Simulation summary

PET-OMat-S (machine-learned potential) gives ε-FeSi (space group P213) (remark: without LO-TO splitting) a top optical phonon of 467 cm-1. In experiments on it, the highest zone-centre phonon is 454 cm⁻¹ (cubic B20, single crystal, 4 K, far-infrared reflectivity).

DFT (PBE) gives Ti3VSi2Ge2 (space group Pmmm, #47) (12 GPa) (remark: without LO-TO splitting) a top optical phonon of 390 cm-1.

PET-OMat-S (machine-learned potential) gives Fe2TeSe (space group R-3m) (remark: without LO-TO splitting) a top optical phonon of 251 cm-1.

MACE-MPA-0 (machine-learned potential) gives HfSn3S6Se2 (space group Cm) (remark: without LO-TO splitting) a top optical phonon of 308 cm-1.

SevenNet-0 (machine-learned potential) predicts that La2MnTi3O10 (space group I-4m2, #119) (remark: without LO-TO splitting) has a top optical phonon of 758 cm-1.

PET-OMat-S (machine-learned potential) gives YSn3 (space group Fm-3m, #225) (remark: without LO-TO splitting) a top optical phonon of 102 cm-1.

PET-OMat-S+D3(BJ) (machine-learned potential) gives ordered In0.75Ga0.25Te0.25Se0.75 (space group P3m1, #156) (0.5 GPa) (remark: without LO-TO splitting) a top optical phonon of 249 cm-1.

DFT (PBE) predicts that Pb3GeTeSe3 (space group Cm, #8) (remark: without LO-TO splitting) has a top optical phonon of 177 cm-1.

MACE-MPA-0 (machine-learned potential) gives ordered ScIn0.5Al0.5O3 (space group R3, #146) (remark: without LO-TO splitting) a top optical phonon of 631 cm-1.

DFT (PBEsol) gives LaYH6O6 (space group P-6, #174) (lattice parameters set to YInH6O6 values) (remark: without LO-TO splitting) a top optical phonon of 3627 cm-1.

DFT-LDA predicts that WC-type zirconium monosulfide (space group P-6m2, #187) (remark: without LO-TO splitting) has a top optical phonon of 337 cm-1.

Stillinger-Weber (force field) predicts that ordered Cd0.875Hg0.125Te (space group Cm, #8) (remark: without LO-TO splitting) has a top optical phonon of 202 cm-1.

PET-OMAD-S (machine-learned potential) gives ordered Sc0.6Al0.4N (space group C2/m, #12) (remark: without LO-TO splitting) a top optical phonon of 725 cm-1.

MACE-MPA-0 (machine-learned potential) predicts that Hf2Fe4InAs (space group R-3m, #166) (remark: without LO-TO splitting) has a top optical phonon of 229 cm-1.

MACE-MPA-0+D3(BJ) (machine-learned potential) gives ordered Sc0.25In0.75N (space group Pm-3m, #221) ((001)-plane biaxial strain: -1.5%) (remark: without LO-TO splitting) a top optical phonon of 485 cm-1.

DFT (PBEsol) predicts that ordered Sc0.25Ga0.25Al0.5N (space group Cm, #8) (remark: without LO-TO splitting) has a top optical phonon of 706 cm-1.

DFT (PBEsol) gives a nanosheet of GaS (gallium(II) sulfide) (+1.5% in-plane biaxial strain) (remark: doubtful; without LO-TO splitting) a top optical phonon of 355 cm-1.

EAM (force field) gives PdFe (space group P-3m1) (remark: without LO-TO splitting) a top optical phonon of 251 cm-1.

r2SCAN meta-GGA predicts that ScGaO3 (space group Cm) (on the lattice of InGaO3) (remark: without LO-TO splitting) has a top optical phonon of 723 cm-1.

r2SCAN meta-GGA predicts that Hf2TiO6 (space group Immm, #71) (lattice parameters set to Hf2ZrO6 values) (remark: without LO-TO splitting) has a top optical phonon of 645 cm-1.

SevenNet-0 (machine-learned potential) predicts that Au2PdSn3 (space group R-3c, #167) (remark: without LO-TO splitting) has a top optical phonon of 133 cm-1.

PET-MAD-S 1.6 (machine-learned potential) gives TaNb2C3 (space group Cm, #8) (remark: without LO-TO splitting) a top optical phonon of 572 cm-1.

WC predicts that zinc-blende ZnS (strained +1.5% in shear between [110] and [001]) (remark: without LO-TO splitting) has a top optical phonon of 291 cm-1. Measurements on unstrained ZnS (F-43m) find a highest zone-centre phonon of 277 cm⁻¹ (Raman scattering at room temperature).

DFT-LDA predicts that CaMgAsCl (space group Pmm2, #25) (remark: without LO-TO splitting) has a top optical phonon of 340 cm-1.

PET-OMAD-S (machine-learned potential) predicts that ordered Sn0.2Si0.8C (space group Cm, #8) (remark: without LO-TO splitting) has a top optical phonon of 846 cm-1.

PET-OMat-S (machine-learned potential) gives LaZrCoAu (space group Amm2) (remark: without LO-TO splitting) a top optical phonon of 173 cm-1.

DFT (PBE) gives B2 TiRu (+3% axial strain along [001] at fixed cross-section) (remark: without LO-TO splitting) a top optical phonon of 205 cm-1.

GFN1-xTB (tight binding) predicts that ordered InP0.5As0.5 (space group P-4m2, #115) ((110)-plane biaxial strain: +1.6%) (remark: without LO-TO splitting) has a top optical phonon of 322 cm-1.

CHGNet 0.3.0+D3(BJ) (machine-learned potential) gives HgMgSeTe (space group R3m) (+2.25% shear strain between [11-20] and [0001]) (remark: doubtful: it relaxed to a cell whose proportions differ from the given one's by over 8%; without LO-TO splitting) a top optical phonon of 239 cm-1.

DFT (PBEsol) gives MoAg (space group Cmmm, #65) (uniaxially strained by -1.2% along [100]) (remark: without LO-TO splitting) a top optical phonon of 211 cm-1.

PET-OMat-S (machine-learned potential) predicts that Ba2PCl (space group R-3m, #166) (uniaxially strained by +3% along [1-100]) (remark: without LO-TO splitting) has a top optical phonon of 213 cm-1.

DFT (PBEsol) predicts that ordered Mg0.8Cd0.2O (space group Immm, #71) (remark: without LO-TO splitting) has a top optical phonon of 607 cm-1.